Sn₄Au (C2/c)
functional: GGA-PBEsol
cell parameter a: 6.490 Å
cell length b: 11.76 Å
lattice constant c: 6.523 Å

Al₂Ga₇InAs₁₀ (Pm)
functional: GGA-PBE
mean atomic volume: 24.2 Å3/atom

copper aluminium ditelluride (R3̄m)
functional: GGA-PBEsol
cell parameter a: 3.955 Å
lattice constant c: 19.25 Å
crystal density: 6.605 g/cm^3
avg. NN distance r_NN: 2.776 Å
minimum interatomic distance: 2.762 Å
experiment: CuAlTe2 (chalcopyrite, I-42d): density = 5.5 g/cm³

Ti2SiGe (Pmn21), (100) surface, 5.5 Å film
functional: BLYP
calculated bandgap energy: 0.00 eV

Sn₃Si₄ (R3m)
functional: GGA-PBE
cell parameter a: 4.223 Å
lattice constant c: 72.82 Å

Sn2GeSe6 (C2/m)
functional: rev-vdW-DF2
mean atomic volume: 25.2 Å3/atom

FeRh, (110) film, about 10 Å thick
functional: GGA-PBEsol
magnetic moment per atom: 2.10 μB per atom

B4SbP3 (P-43m), neutral B vacancy, 32-atom cell
functional: PBE+D3
remark: doubtful
M_tot per cell: 0.018 Bohr magnetons
highest spin magnetic moment among all atomic sites: 0.001 Bohr magnetons

Al₆Ag (C2/m), substitutional Pb impurity at the Al site (PbAl) (next to 2 Ag and 10 Al), 16.7% Pb doping
functional: LDA (VWN)
mean density of states in a window of roughly ±0.4 eV centred on E_F: 0.396 states/eV per atom

chalcopyrite copper indium disulfide(110) surface (I4̄2d), film 3.9 angstroms in thickness
functional: GGA-PBEsol
conduction band minimum below the vacuum level: 4.14 eV
experiment: CuInS2 (chalcopyrite, I-42d): electron affinity = 4.04 eV

NiCoSi₄(101) surface (P4/mmm), film 12.3 angstroms in thickness
functional: GGA-PBE
remark: doubtful: it includes the strain energy of another functional's geometry
surface energy γ: 1.32 J/m²

TaTiSi₂ (Immm)
functional: MACE-MPA-0 (machine-learned potential)
remark: without LO-TO splitting
ω_max(Γ): 378 cm^-1

CdMgI₄ (C2/m), nanosheet, 2 monolayers
functional: PBE+D3(BJ)
conduction band minimum below the vacuum level: 3.94 eV

CuAl2-type iron digermanide(101) surface, film 3.7 angstroms in thickness
functional: GGA-PBE
remark: not the ground state
calculated bandgap energy: 0.00 eV
experiment: bulk FeGe2 (I4/mcm): band gap = 0 eV (metallic, no gap)

titanium orthosilicate (P321), substitutional Ag impurity at the Si site (AgSi), on 1 of 6 sublattice sites
functional: DFT-LDA
M_tot per cell: 3 Bohr magnetons
highest spin magnetic moment among all atomic sites: 0.782 Bohr magnetons

4H-Ag (P63/mmc), (0001) surface, 16.9 Å film
functional: SCC-DFTB (tight binding)
surface energy γ: 1.06 J/m²
experiment: Ag (Fm-3m): mean surface energy = 1.14 J/m²

Fe₂MoB₄ (Immm), neutral B vacancy defect (VB) (5-fold site), supercell size: 35 atoms, reference: pure elements
functional: PET-OMat-S (machine-learned potential)
formation energy: 0.64 eV

scandium orthoaluminate (R32), substitutional Mg impurity at the Al site (MgAl), 12.5% Mg doping
functional: GGA-PBEsol
cell parameter a: 5.093 Å
lattice constant c: 13.60 Å
average distance from the dopant site to its 6 nearest neighbors: 2.091 Å
per-atom volume change ΔV/V_0: 1.232 %

MoW₃O₁₂ (P4), substitutional N impurity at the O site (NO) (site 4 of 6), 4.17% N doping
functional: GGA-PBEsol
M_tot per cell: 1 Bohr magnetons
highest spin magnetic moment among all atomic sites: 0.406 Bohr magnetons

SbTe₂I(001) surface (Pmma), film 5.7 angstroms in thickness
functional: r2SCAN meta-GGA
work function: 5.26 eV

Ag₃Pd(112̄0) surface (P6̄m2), film 8.5 angstroms in thickness
functional: GGA-PBEsol
avg. NN distance r_NN: 2.731 Å
slab thickness between the outermost nuclei: 6.966 Å
minimum interatomic distance: 2.641 Å

VTiSi₄(010) surface (Amm2), film 6.9 angstroms in thickness
functional: PET-OMat-S (machine-learned potential)
surface energy γ: 1.83 J/m²

Ga3Al3P2As4 (P3m1), Mg substituting for Al (next to 3 As and 1 P), 8.33% Mg
functional: GGA-PBEsol
cell parameter a: 3.945 Å
lattice constant c: 19.62 Å
average distance from the dopant site to its 4 nearest neighbors: 2.519 Å
per-atom volume change ΔV/V_0: 0.477 %

SrBaO₂(112̄0) surface (R3̄m), film 7.6 angstroms in thickness
functional: HSE06@PBE
conduction band minimum below the vacuum level: 1.07 eV

NbW₂C₃ (Cm)
functional: GGA-PBEsol
mean atomic volume: 10.6 Å3/atom

WSSe (P6̄m2), substitutional vanadium impurity at the W site (next to 6 S), on 1 of 8 sublattice sites
functional: PET-OMAD-S+D3(BJ) (machine-learned potential)
energy of substitution: -0.55 eV

CoRu(112̄0) surface (R3̄m), film 6.5 angstroms in thickness
functional: GGA-PBEsol
remark: not the ground state
work function: 4.62 eV

TaGaCa₂O₆ (I4/m)
functional: DFT-LDA
calculated bandgap energy: 4.40 eV

ditantalum pentoxide(110) surface (Cmmm), film 11.1 angstroms in thickness
functional: GGA-PBE
conduction band minimum below the vacuum level: 4.11 eV
experiment: Ta2O5 (phase not stated): electron affinity = 3.3 eV

L12 Co₃Nb (Pm3̄m), substitutional Ta impurity at the Nb site (TaNb), on 1 of 8 sublattice sites
functional: PET-OMAD-S (machine-learned potential)
energy of substitution: -0.30 eV

In3GaAl2As6 (Pm)
functional: PET-OMat-S (machine-learned potential)
bulk modulus B_0: 55 GPa

Hg₂AsI (R3m), nanosheet, 1L
functional: DFT-LDA
mean density of states in a window of roughly ±0.2 eV centred on E_F: 0.085 states/eV per atom